crystal	symmetry	system	measured	theory	remark	result
Zn2Pb2Bi3As	C2	-	-	SG4	-	density of states within about 0.2 eV of the Fermi level 0.196 states/eV per atom
GeSi7	I-42m	-	-	mTASK	-	theoretical band gap 1.18 eV
SrNiRuGe2	I-4m2	-	-	PBEsol	-	phonon-limited resistivity at 300 K 19.9 μΩ cm
Sc10CuAu	I4/mmm	-	-	PET-OMat-S (machine-learned potential)	-	lowest optical phonon at the zone centre (negative if imaginary) 45.77 cm⁻¹
MoI3	C2/m	-	-	r2SCAN+rVV10	-	highest zone-centre vibration of the computed cell 209.5 cm⁻¹; largest spin moment on one atom 2.444 μB
TiReSeTe3	P3m1	-	-	rVV10	-	theoretical band gap 0.00 eV
Mg3Zn2S3Se2	R3m	-2.25% uniaxial strain along [1-100]	-	PBEsol	-	volume 22.3 Å³/atom
W2MnRu	Fm-3m	-	-	rMS-RPBEl	-	theoretical band gap 0.00 eV
KInO2	R3m	-	-	HSE06	-	volume 14.6 Å³/atom
CuCoS2	P2_1/m	-	-	PBEsol+U	-	volume 15.6 Å³/atom
HfTaMo2C4	Cmmm	-	-	r2SCAN	-	volume 11.0 Å³/atom
NiCu2	P-3m1	-	-	PBEsol	-	density of states within about 0.2 eV of the Fermi level 0.590 states/eV per atom; mean Fermi velocity 4.778 10⁵ m/s
Hf2Zr2CN3	Cmmm	-	-	GAM	-	volume 12.2 Å³/atom
Ag2CdZn3AlGaS8	P1	-	-	MACE-MPA-0 (machine-learned potential)	-	formation energy -0.71 eV/atom
BaSr2CaTe4	P2/m	-	-	PET-OMAD-S+D3(BJ) (machine-learned potential)	-	lowest optical phonon at the zone centre (negative if imaginary) 45.18 cm⁻¹
Sr2MnI6	P-31m	-	-	r2SCAN	-	largest spin moment on one atom 4.493 μB
Ta2Cr3Mn	R-3m	-	-	HSE06	-	volume 13.3 Å³/atom
Nb2V3Al	R-3m	biaxially strained by -2.4% in the (11-20) plane	-	r2SCAN	-	volume 14.9 Å³/atom
Li2GaAlO4	I-4	-	-	mBEEF	-	formation energy -2.65 eV/atom
Hf3Zr2SSe9	P3m1	-	-	rVV10	-	formation energy -1.33 eV/atom
AgLi4NBr2	R-3m	-	-	r2SCAN	-	mean electron effective mass 0.30 m_e
LaPt2Al	R-3m	-	-	PET-OMat-S (machine-learned potential)	-	shear modulus (Hill average) 34.14 GPa; Young's modulus (Hill average) 91.94 GPa; elastic constant C11 170.0 GPa; elastic constant C12 84.24 GPa; elastic constant C13 69.60 GPa; elastic constant C33 126.3 GPa
SrNi2Al9	P6/mmm	-	-	r2SCAN	-	density of states within about 0.4 eV of the Fermi level 0.326 states/eV per atom
HfO2	P42/nmc	-3.6% biaxial strain in the (001) plane	unstrained HfO2 (P21/c): volume = 11.53 Å³/atom (diffraction)	PBEsol	-	volume 10.2 Å³/atom
YSI	Pmmn	-	-	PET-OMAD-S+D3(BJ) (machine-learned potential)	doubtful: it relaxed to a cell whose proportions differ from the given one's by over 8%	lowest optical phonon at the zone centre (negative if imaginary) 34.53 cm⁻¹
Hf2Zn3Ga	Pmm2	-	-	MACE-MPA-0 (machine-learned potential)	-	volume 16.9 Å³/atom
Zr4AuSnC2	P-6m2	-	-	PBEsol	-	volume 17.1 Å³/atom
Zn2SnSe4	I-4	at p = 6 GPa	-	MACE-MPA-0 (machine-learned potential)	-	volume 23.5 Å³/atom
Mg4Pt3AuAl2	C2	-	-	optB88-vdW	-	density of states within about 0.4 eV of the Fermi level 0.315 states/eV per atom
Mn4Al3Ge	P4/mmm	-	-	PBEsol+DMFT	-	largest lasting moment of a d shell in the paramagnet 2.028 μB; largest instantaneous moment of a d shell 2.607 μB
V6Mo3MnCr2	Cmmm	uniaxial ε_[010] = +2.4%, ε⊥ = 0	-	r2SCAN+rVV10	-	theoretical band gap 0.00 eV
Ga2GeS	I-42d	at p = 4 GPa	-	HSE06	-	volume 21.1 Å³/atom